Measurements on CrVMoO7 (P-1) find a volume of 13.91 Å³/atom (153 K, diffraction). We ran GGA-PBE on CrVMoO7 (space group P-1) and found that its average volume per atom is 14.2 Å^3/atom.

We ran QSGW with the vertex on NaMgBi (space group P4/nmm, No. 129) and found that its quasiparticle band gap from QSGW including vertex corrections is 1.10 eV and its lowest direct QP bandgap (QSGW incl. vertex correction) is 1.12 eV.

When LiCdCrF₆ (space group P3̄1c, No. 163) is calculated with r2SCAN+U, the average volume per atom is 11.9 Å^3/atom.

We ran rev-vdW-DF2 on Pt5S4I2 (space group Immm) and found that its average volume per atom is 22.2 Å^3/atom.

When Rh2ZrIn (space group Fm-3m) is calculated with GGA-PBE, the formation enthalpy is -0.72 eV per atom.

We ran r²SCAN on CaU₂O₆ (space group P3̄m1, No. 164) and found that its density ρ is 8.60 g/cm^3 and its cohesion energy is 6.90 eV per atom.

We ran HSE on CsScHfO₄ (space group P1̄, No. 2) and found that its calculated direct band gap is 5.54 eV.

Measurements on BaTeO3 (P21/m) find a volume of 18.76 Å³/atom (diffraction). We ran r²SCAN on BaTeO3 (space group P21/m) and found that its average volume per atom is 18.8 Å^3/atom.

We ran HSE on Na₂Mg₃Cl₈ (space group R3̄m, No. 166) and found that its calculated electronic band gap is 6.67 eV.

We ran G0W0 from r2SCAN on KLiBeF₄ (space group P6₃, No. 173) and found that its lowest direct E_g^QP (G0W0 from r2SCAN) is 12.25 eV and its lowest direct bandgap relative to the fundamental bandgap (one-shot GW from r2SCAN) is 0.08 eV.

When YZrI6 (space group P-62m) is calculated with HSE, the calculated electronic band gap is 1.64 eV.

When Rb2Pt3Se4 (space group Fmmm) is calculated with GGA-PBE, the calculated direct band gap is 1.19 eV.

In the lab, Ba2ScSbO6 (Fm-3m) shows a band gap of 4.2 eV (powder, diffuse reflectance). When Ba2ScSbO6 (space group Fm-3m) is calculated with HSE, the calculated electronic band gap is 5.35 eV.

When RaSrTh₂O₆ (space group P2₁/m, No. 11) is calculated with PET-MAD, harmonic, on a structure that the potential relaxed and DFT didn't, the frequency of the softest zone-centre optic mode with a machine-learning interatomic potential (negative when imaginary) is 32 1/cm, the maximum phonon frequency at Γ from a machine-learned interatomic potential (no NAC) is 706 1/cm, the lowest vibrational wavenumber among modes that double the unit cell (machine-learned force field, negative when imaginary) is -15 1/cm, the frequency of the most unstable phonon mode with a machine-learned interatomic potential (negative, or 0 if all modes are stable) is -15 1/cm and the MLIP maximum phonon frequency is 706 1/cm.

When Rb₂Li₂Lu₂O₅ (space group P3m1, No. 156) is calculated with r2SCANh, the magnetic moment per atom is 0.00 μB per atom.

When LuGeSe3 (space group R-3) (gap: HSE06, wavelength: 589, thickness: 500) is calculated with r2SCAN+rVV10 with independent particles and HSE06's gap, the IPA optical dielectric constant is 7.20.

We ran r²SCAN on Cs₂CeI₆ (space group Fm3̄m, No. 225) and found that its calculated electronic band gap is 0.93 eV.

When pyrophyllite (AlSi₂O₅(OH)) (space group P1̄, No. 2) is calculated with r²SCAN, the r2SCAN high-frequency relative permittivity is 2.53.

We ran r²SCAN on Lu2Ni3P4 (space group P-4m2) and found that its formation enthalpy is -1.08 eV per atom.

When LiSc2Ge2 (space group P4/mbm) is calculated with r²SCAN, the calculated electronic band gap is 0.00 eV.

We ran r2SCAN+rVV10 on RbV₂HS₂ (space group P4/mmm, No. 123) and found that its magnetic moment per atom is 0.00 μB per atom.

We ran HSE on KAg3HgS3 (space group P-6c2) and found that its calculated electronic band gap is 1.50 eV.

When Pd9In (space group Cmmm) is calculated with GGA-PBE, the magnetic moment per atom is 0.00 μB per atom.

When BaNiO3-type BaTiSe₃ is calculated with GGA-PBE, the formation enthalpy is -1.51 eV per atom.

We ran r²SCAN on K₂Sn(NH₂)₆ (space group R3̄, No. 148) and found that its formation enthalpy is -0.36 eV per atom.

When Ba₃TaSe₅ (space group P6₃/mcm, No. 193) is calculated with r²SCAN, the average volume per atom is 28.8 Å^3/atom.

We ran r2SCAN+rVV10 on RbBeB3O6 (space group P-6) and found that its density ρ is 2.70 g/cm^3 and its cohesion energy is 6.34 eV per atom.

We ran r²SCAN on Li2Gd2GaGe (space group P-6m2) and found that its modulus of rigidity is 34.4 GPa and its elastic modulus is 86 GPa.

When RbKTiSe₃ (space group Cmcm, No. 63) is calculated with HSE, the calculated direct band gap is 2.13 eV.

We ran r²SCAN on ZrAuAl (space group P6₃/mmc, No. 194) and found that its density ρ is 9.47 g/cm^3, its cohesion energy is 4.89 eV per atom and its Fermi-level density of states is 0.55 per eV per atom.

We ran an independent-particle absorption spectrum (r2SCAN+U, shifted to HSE06's gap) on LiMnF₄ (space group P2₁/c, No. 14) (gap: HSE06, wavelength: 589, thickness: 500) and found that its V_d is 27.8.

When LiHgAsO4 (space group I-4) is calculated with HSE, the calculated direct band gap is 3.76 eV.